Computed values

crystal  space group  theory  result  measured
HfGe4SiN8  R3m  r2SCAN meta-GGA  D_calc 7.025 g/cm^3; avg. NN distance rNN 1.894 angstrom; unit-cell parameter a 5.888 angstrom; lattice constant c 14.39 angstrom; ⟨dNN⟩ (Hf site, 6-fold coordination) 2.117 angstrom  -
AlSr  I4/mmm, no. 139  r2SCAN meta-GGA  D_calc 3.119 g/cm^3; avg. NN distance rNN 3.099 angstrom; unit-cell parameter a 7.359 angstrom; lattice constant c 9.014 angstrom; avg. 1NN shell distance (Sr site) 3.583 angstrom  AlSr (phase not stated): density 2.782 g/cm³ (X-ray density)
InGa3SbAs3  Pm  r2SCAN meta-GGA  D_calc 5.421 g/cm^3; avg. NN distance rNN 2.520 angstrom; unit-cell parameter a 6.858 angstrom; cell length b 4.140 angstrom; lattice constant c 7.233 angstrom; β angle of the conventional unit cell 90.21 °  -
Ag5Hf  P-62m, no. 189  r2SCAN meta-GGA  D_calc 11.19 g/cm^3; avg. NN distance rNN 2.889 angstrom; unit-cell parameter a 5.014 angstrom; lattice constant c 4.894 angstrom; ⟨dNN⟩ (Hf site, 12-fold coordination) 2.927 angstrom  -
Ag2SiSe3  Cmc21, no. 36  HSE06 hybrid DFT  D_calc 5.307 g/cm^3; avg. NN distance rNN 2.385 angstrom; unit-cell parameter a 12.33 angstrom; cell length b 7.325 angstrom; lattice constant c 6.660 angstrom; mean Ag–neighbor distance (4 nearest neighbors) 2.679 angstrom  -
Ba2CuNiGe6  Amm2  r2SCAN meta-GGA  D_calc 6.666 g/cm^3; avg. NN distance rNN 2.634 angstrom; unit-cell parameter a 6.404 angstrom; cell length b 6.374 angstrom; lattice constant c 10.16 angstrom; ⟨dNN⟩ (Ni site, 5-fold coordination) 2.428 angstrom  -
BaHOAt  C2/m  HSE06 hybrid DFT  D_calc 5.133 g/cm^3; avg. NN distance rNN 1.980 angstrom; unit-cell parameter a 12.98 angstrom; cell length b 4.685 angstrom; lattice constant c 8.196 angstrom; β angle of the conventional unit cell 108.9 °  -
BiRbCl3F  Cm, no. 8  GGA-PBEsol  D_calc 3.936 g/cm^3; avg. NN distance rNN 2.625 angstrom; unit-cell parameter a 9.682 angstrom; cell length b 4.391 angstrom; lattice constant c 9.158 angstrom; β angle of the conventional unit cell 114.5 °  -
Mo2VTa  Cmmm, no. 65  r2SCAN meta-GGA  D_calc 11.31 g/cm^3; avg. NN distance rNN 2.629 angstrom; unit-cell parameter a 3.151 angstrom; cell length b 4.560 angstrom; lattice constant c 8.657 angstrom; ⟨dNN⟩ (V site, 8-fold coordination) 2.676 angstrom  -
PbSe2O6  P21/c, no. 14  r2SCAN meta-GGA  D_calc 5.261 g/cm^3; avg. NN distance rNN 1.758 angstrom; unit-cell parameter a 4.866 angstrom; cell length b 8.868 angstrom; lattice constant c 7.181 angstrom; β angle of the conventional unit cell 110.0 °  a = 4.811, b = 8.768, c = 7.079 Å (single crystal, single-crystal X-ray diffraction, on the paper's own axes); PbSe2O6 (monoclinic): density 5.461 g/cm³ (X-ray diffraction)
Zn3Ag2Sc3  P-62m, no. 189  r2SCAN meta-GGA  D_calc 5.988 g/cm^3; avg. NN distance rNN 2.749 angstrom; ⟨dNN⟩ (Ag site, 9-fold coordination) 2.795 angstrom  -
Sn2LiBr5  P1, no. 1  GGA-PBEsol  D_calc 4.208 g/cm^3; avg. NN distance rNN 2.659 angstrom; unit-cell parameter a 5.999 angstrom; cell length b 6.980 angstrom; lattice constant c 7.002 angstrom; avg. 1NN shell distance (Br site) 2.904 angstrom  -